Simulation summary

Compound; Symmetry; Case; measured; Method; Remark; Result
In2AgSbSe2; I-4m2; -; -; DFT-PBEsol; -; atomic volume 30 Å³/atom
alpha-nickel molybdate; -; N_{O} (site 3 of 5), doped with 6.25% nitrogen; -; mBEEF; -; "net spin magnetic moment per cell 7 Bohr magnetons; highest spin magnetic moment among all atomic sites 1.645 Bohr magnetons"
Ge9C; Cm; (010) face, 5.8 Å thick film; -; DFT-HSE06; doubtful: it includes the strain energy of another functional's geometry; specific surface energy 1.0 J m-2
IrFe3; Pmmn; (100) face, 8.0 Å thick film; -; WC; doubtful: it includes the strain energy of another functional's geometry; specific surface energy 2.8 J m-2
lithium orthoniobate; I4/mmm; (100) face, 10.2 Å thick film; -; DFT-r2SCAN; -; E_vac − E_VBM 6.4 eV
KCaBr3; R-3; (0001) surface, 14.3 Å film; -; TM; -; conduction band minimum below the vacuum level 3.0 eV
PtSnGe; F-43m; -; -; PET-MAD-S 1.6 (machine-learned potential); -; lowest Γ-point phonon frequency excluding acoustic modes (imaginary reported as negative) 135.6 cm⁻¹
LiO2; Pa-3; -; LiO2 (Fm-3m): volume = 8.59 Å³/atom (diffraction); DFT-PBEsol; -; atomic volume 9 Å³/atom
SnCdK2S4; I-42m; -; -; DFT-PBEsol; without LO-TO splitting; maximum zone-center phonon frequency (no LO-TO splitting) 346 cm⁻¹
BiNiAsO5; P-1; neutral v_{Bi}, supercell of 32 atoms; -; DFT-r2SCAN; doubtful; "net spin magnetic moment per cell 7 Bohr magnetons; highest spin magnetic moment among all atomic sites 1.839 Bohr magnetons"
Sn2HfSiO6; R3; sheet, 4 layers; -; DFT-r2SCAN; doubtful; conduction band minimum below the vacuum level 2.4 eV
Rh2IrVY2; C2/m; -; -; DFT-r2SCAN; -; "density of states within about 0.4 eV of the Fermi energy 0.562 states/eV per atom; excess enthalpy over a mechanical mixture of R-3m Y2VIr3 and R-3m Y2VRh3 -5.301 meV per atom"
Pt2Hf3Se10; C2/m; -; -; PET-OMat-S+D3(BJ) (machine-learned potential); -; bulk modulus 35 GPa
Al2CuRu3; P-3m1; (11-20) face, 6.3 Å thick film; -; DFT-HSE06; -; density of states within about 0.2 eV of the Fermi energy 0.737 states/eV per atom
Al3MnSc3Si2; P31m; -; -; DFT-HSE06; not the ground state; "density of states within about 0.4 eV of the Fermi energy 0.394 states/eV per atom; spin polarisation of the electronic states near the Fermi level -16.02 %; highest spin magnetic moment among all atomic sites 3.438 Bohr magnetons"
CrCu2S4; -; 2D sheet; -; vdW-DF2; -; "theoretical width of the largest electronic gap close to E_F 0.356 eV; theoretical highest occupied to lowest unoccupied eigenvalue gap 0.356 eV"
PbFeSr2O6; P21/c; neutral Fe_{Pb}, supercell of 40 atoms; -; PBEsol+DMFT; not the ground state; "largest paramagnetic-state d-shell local moment at long times 4.069 Bohr magnetons; max. instantaneous d moment 4.183 Bohr magnetons"
Cd4MgSe5; Cm; (010) face, 8.6 Å thick film; -; vdW-DF-cx; doubtful: it includes the strain energy of another functional's geometry; specific surface energy 0.5 J m-2
YCu6Ge2; P4/mmm; Pb substituting for Ge, 1 in 8; -; SOGGA11; doubtful: it includes the strain energy of another functional's geometry; energy of substitution 1.3 eV
ZnInAlTe4; I-4; Ga substituting for Al, 1 in 5; -; DFT-HSE06; -; "lattice constant a 6.205 angstrom; lattice constant c 11.98 angstrom; mean distance between the dopant and its 4 nearest neighbours 2.640 angstrom; relative change in volume per atom -0.003 %"
RhIrMnTa; I-4m2; neutral Rh_{Ir}, supercell of 32 atoms; -; DFT-r2SCAN; doubtful: it relaxed to a cell whose proportions differ from the given one's by over 8%; "density of states within about 0.4 eV of the Fermi energy 0.481 states/eV per atom; net spin magnetic moment per cell 0.000 Bohr magnetons; highest spin magnetic moment among all atomic sites 4.052 Bohr magnetons"
Sc2TiSnN; P4/mmm; La substituting for Sc, 1 in 12; -; PET-OMat-S (machine-learned potential); -; energy of substitution 1.3 eV
inverse Heusler CoMn2Ge; F-43m; (110) face, 8.0 Å thick film; -; vdW-DF-cx; doubtful: the run may have ended in a false, metastable or unconverged electronic or spin state; net spin moment 1.1 μB per atom
Ga2Rh5Ge; Pbam; neutral Ge_{Ga}, 32 atoms per supercell, pure elements as reference; -; PET-OMAD-S (machine-learned potential); -; ΔE_f 0.0 eV